Calculated properties

When unstrained Fe0.5Ni0.5 (alloy, Fm-3m) is measured, the saturation moment per atom is 1.69 μB (experimental value quoted from Swartzendruber et al.).
Task: estimate the r2SCAN result for tetrataenite (FeNi) (ε_[110] = -2%, uniaxial).
Answer: net magnetic moment 1.75 μB per atom